How well do first-principles methods describe CaSn(BO3)2 (R-3)?

Density: experiment: 4.2 g/cm³ (nordenskioldine, dolomite type, measured specific gravity) | calculated: r2SCAN+rVV10 4.21 g/cm³; DFT-PBE 4.019 g/cm³; hybrid DFT (HSE06) 4.16 g/cm³; r2SCAN+U 4.17 g/cm³; DFT (r2SCAN) 4.17 g/cm³; DFT-PBEsol 4.163 g/cm³; r2SCANh 4.2 g/cm³
Lattice constant c: experiment: 16.08 Å (nordenskioldite, dolomite type); 15.95 Å (nordenskiöldine, dolomite type, X-ray powder diffraction); 16.066 Å (nordenskioldine, dolomite type) | calculated: DFT (r2SCAN) 16.11 Å; DFT-PBEsol 16.06 Å; DFT-PBE 16.35 Å
Volume: experiment: 10.96 Å³/atom (diffraction) | calculated: DFT (LDA) 10.68 Å³/atom; DFT-PBEsol 11.03 Å³/atom; HISS 10.88 Å³/atom; CHGNet 0.3.0 (machine-learned potential) 11.4 Å³/atom; DFT-PBE 11.39 Å³/atom; PET-OMat-S (machine-learned potential) 11.41 Å³/atom; DFT (r2SCAN) 11.01 Å³/atom; hybrid DFT (HSE06) 11.05 Å³/atom; r2SCAN+rVV10 10.9 Å³/atom; rSCAN 10.95 Å³/atom; SevenNet-0 (machine-learned potential) 11.4 Å³/atom; optB88-vdW 11.29 Å³/atom; r2SCANh 10.94 Å³/atom; PW91 11.35 Å³/atom